First-principles data

LAK gives the (11-20) surface of Al4As2InP3 (space group #160) (8.0 Å thick film) a calculated smallest direct gap of 2.085 eV.
DFT-PBEsol gives the (11-20) surface of rhombohedral NaNbO3 (space group #161) (5.5 Å thick film) a surface energy σ of 0.8 J m-2.
SevenNet-l3i5 (machine-learned potential) gives the (0 1 0) surface of GeNiPtSi (space group #11) (7.1 Å thick film) a surface energy σ of 1.2 J m-2.
DFT-PBE gives CNa (space group #71) a G_Hill of 15.20 GPa and a modulus of elasticity (Hill average) of 38.90 GPa.
DFT (r2SCAN) predicts that Ga-site Pb in GaP6Sb (space group #160) (1 in every 4, with +2% equibiaxial strain parallel to (0001) in the ordered crystal's frame) (remark: doubtful: it includes the strain energy of another functional's geometry) has a ΔE_sub of 0.0 eV.
DFT (r2SCAN) predicts that O4WZr (space group #7) has a DOS within ~0.4 eV of EF of 0.341 states/eV per atom.
DFT-PBE predicts that a (110) thin film of NTi (around 8 angstroms thick, outermost titanium swapped out for zirconium) has a mean nearest-neighbor separation of 2.104 angstrom, a vertical height h between the lowest and highest atoms of 6.282 angstrom and a nearest-neighbor distance between a substituted site and the rest of the film of 2.133 angstrom.
DFT-PBEsol predicts that the (001) surface of InBi (space group P4/nmm) (14.6 Å film) (remark: doubtful) has a DOS within ~0.2 eV of EF of 0.327 states/eV per atom.
DFT-PBEsol predicts that CdS2Se2Zn3 (space group #35) has an a of 7.915 angstrom, a b-axis length of 7.961 angstrom, a c lattice constant of 5.613 angstrom, a density ρ of 4.983 g/cm^3, a mean nearest-neighbor separation of 2.390 angstrom and an average nearest-neighbor distance around Zn (CN = 4) of 2.395 angstrom.
DFT-PBE gives the (1 0 0) surface of BS4V (space group #82) (5.1 Å thick film) a conduction band minimum below the vacuum level of 5.4 eV.
DFT-PBE predicts that the (0 0 1) surface of α-cristobalite O2Si (space group #92) (7.1 Å thick film) has a mean nearest-neighbor separation of 1.589 angstrom, a distance between the top and bottom atomic planes of the slab of 6.305 angstrom and a shortest interatomic distance of 1.527 angstrom.
rSCAN predicts that ScTe (space group #194) has a DOS within ~0.4 eV of EF of 0.664 states/eV per atom.
SCAN predicts that a nanosheet of S2SeSn3Te3 has a calculated band gap Eg of 0.3 eV.
DFT-PBE predicts that S-site Cl (next to 3 Nb) in MoNbS4 (space group #187) (1 out of 16) has a DOS within ~0.4 eV of EF of 0.280 states/eV per atom.
DFT (r2SCAN) predicts that ClHLi2 (space group #166) has a bulk elastic modulus of 32 GPa.
DFT-PBE predicts that the (11-20) surface of Ca2NF (space group R-3m) (3.5 Å film) has a conduction band minimum below the vacuum level of 1.9 eV.
DFT-PBEsol predicts that a neutral Li vacancy in HgLi (space group #166) (32-atom cell, Li-rich growth conditions) has a ΔEf of 0.9 eV.
DFT (r2SCAN) predicts that MgCdZnO3 (space group P3m1) (remark: doubtful) has a hole conductivity effective mass (directional harmonic mean) of 1.129 m_0.
DFT-PBEsol predicts that rutile F2Zn (space group #136) has a V/N of 12 Å3/atom. In the lab, it shows a volume of 11.56 Å³/atom (293 K, diffraction).
DFT (r2SCAN) predicts that CHfW (space group #156) (remark: doubtful: the average over energy may be far from the value at the Fermi level itself, and can even change the other way) has a DOS within ~0.4 eV of EF of 0.310 states/eV per atom.
DFT (r2SCAN) predicts that a neutral H vacancy (site 2 of 2) in CsGa4H4Sr (space group #10) (relative to the pure elements, supercell of 40 atoms) has a ΔEf of 0.8 eV.
DFT-PBEsol predicts that In2GaAlN4 (space group Cm) has a V/N of 13 Å3/atom.
DFT-PBE gives the (0 1 0) surface of ordered Sb2Se0.5Te2.5 (space group #8) (8.5 Å thick film) an ionisation energy of 4.9 eV.
DFT (r2SCAN) gives a neutral Ga vacancy (4-fold site) in Ga3K2 (space group #139) (supercell of 30 atoms) a calculated largest gap near EF of 0.319 eV and a calculated ε(lowest unoccupied) − ε(highest occupied) of 0.000 eV.